First-principles data

crystal & symmetry & case & measured & method & remark & top zone-centre optical mode [1/cm] \\
\hline
trigonal lanthanum scandate (LaScO3) & P3m1 & - & - & SevenNet-0 (machine-learned potential) & without LO-TO splitting & 589 \\
tetragonal In1 P1 S4 & I-4 & ε_biax = +1.5% in the (100) plane & - & PBEsol & without LO-TO splitting & 541 \\
rhombohedral aluminum oxide (Al2O3) & R3m & (0001) in-plane biaxial strain of +1.5%, no out-of-plane cell relaxation & unstrained Al2O3 (corundum, R-3c): highest zone-centre phonon = 751 cm⁻¹ (ceramic, Raman backscattering) & rigid-ion Morse (force field) & without LO-TO splitting & 865 \\
monoclinic ordered Sc0.6In0.4N & C2/m & - & - & MACE-MPA-0 (machine-learned potential) & without LO-TO splitting & 542 \\
PbFI & - & sheet, +1.5% biaxial strain in its plane & - & vdW-DF-cx & without LO-TO splitting & 333 \\
SrPtAs & P63/mmc & -1.2% uniaxial strain along [1-100] & - & PET-OMat-S (machine-learned potential) & without LO-TO splitting & 205 \\
Zn2InAl3 & Fmm2 & - & - & MACE-MPA-0 (machine-learned potential) & without LO-TO splitting & 249 \\
D022 tantalum trialuminide & - & ε_[001] = -1%, uniaxial & - & PET-OMat-S (machine-learned potential) & without LO-TO splitting & 347 \\
tetragonal ordered InSb0.5As0.5 & P-4m2 & - & - & revPBE+D3(BJ) & without LO-TO splitting & 204 \\
WMoSe4 & Pmmn & -4.5% uniaxial strain along [001] & - & GFN1-xTB (tight binding) & without LO-TO splitting & 312 \\
orthorhombic Br3 In1 Ni1 & Pnma & - & - & PET-OMat-S (machine-learned potential) & without LO-TO splitting & 189 \\
tetragonal NbRu & - & uniaxial ε_[110] = +1%, ε⊥ = 0 & - & PBE & without LO-TO splitting & 142 \\
rhombohedral ordered MnS0.5Se0.5 & R-3m & - & - & SevenNet-0 (machine-learned potential) & without LO-TO splitting & 226 \\
TiTaRu2 & P4/mmm & at 8 GPa & - & MACE-MPA-0 (machine-learned potential) & without LO-TO splitting & 291 \\
tetragonal Cd1 Se2 Sn1 & P4/mmm & - & - & PET-OMAD-S (machine-learned potential) & without LO-TO splitting & 133 \\
trigonal ordered ZnS0.5Se0.5 & P3m1 & (0001) in-plane biaxial strain of +1.5%, no out-of-plane cell relaxation & - & LDA & without LO-TO splitting & 302 \\